Calculated properties

We ran PET-OMat-S (machine-learned potential) on Ba2IrNiO6 in Fm-3m (+3% biaxial strain in the (001) plane) and found that its average volume per atom is 14 A^3/atom.

We ran DFT-PBEsol on L12 Mn$_3$Ge in Pm-3m (ε$_{biax}$ = -1% in the (001) plane) and found that its average volume per atom is 12 A^3/atom.

We ran r2SCAN-L on monoclinic BeMgCd$_2$Te$_3$Se in Cm and found that its average volume per atom is 30 A^3/atom.

When monoclinic ordered HgSe$_{0.6}$Te$_{0.4}$ in C2/m is calculated with PET-OMAD-S (machine-learned potential), the average volume per atom is 25 A^3/atom.

When monoclinic sodium lanthanum tantalum oxide (NaLa$_2$TaO$_6$) in P2$_1$/c (ε$_{biax}$ = -1.6% in the (010) plane) is calculated with SG4, the average volume per atom is 13 A^3/atom.

When tetragonal intermetallic Ta$_2$CrRu in P4/mmm is calculated with optB88-vdW, the average volume per atom is 15 A^3/atom.

We ran MACE-MPA-0 (machine-learned potential) on HgMoO4 in C2/c and found that its average volume per atom is 15 A^3/atom. Experiment gives it a volume of 13.58 Å³/atom (diffraction).

We ran DFT-PBEsol on Ta2Mn2Ir3Rh in Fmmm (remark: doubtful: it relaxed to a cell whose proportions differ from the given one's by over 8%) and found that its average volume per atom is 14 A^3/atom.

We ran PET-OMat-S (machine-learned potential) on rhombohedral SnGePAs in R3m and found that its average volume per atom is 26 A^3/atom.

We ran SCAN+rVV10 on tetragonal Cs$_2$TeO$_4$ (cesium tellurate) in I4/mmm and found that its average volume per atom is 18 A^3/atom.

When monoclinic nickel cadmium antimonide (Ni$_4$CdSb) in C2/m is calculated with DFT-HSE06 (remark: doubtful), the average volume per atom is 13 A^3/atom.

When monoclinic ordered MoS$_{0.5}$Se$_{1.5}$ in C2/m is calculated with BEEF-vdW, the average volume per atom is 22 A^3/atom.

We ran DFT-PBEsol on trigonal TlSbTeO$_6$ in P312 and found that its average volume per atom is 17 A^3/atom.

We ran HSEsol on orthorhombic intermetallic Ta$_2$PtPd in Cmmm and found that its average volume per atom is 16 A^3/atom.

When monoclinic SnGe$_2$Br$_6$ in C2/m is calculated with r2SCAN+rVV10, the average volume per atom is 31 A^3/atom.

We ran HSE03 on orthorhombic intermetallic V$_9$Ti$_2$Re in Cmmm (ε$_{biax}$ = +1% in the (010) plane) and found that its average volume per atom is 14 A^3/atom.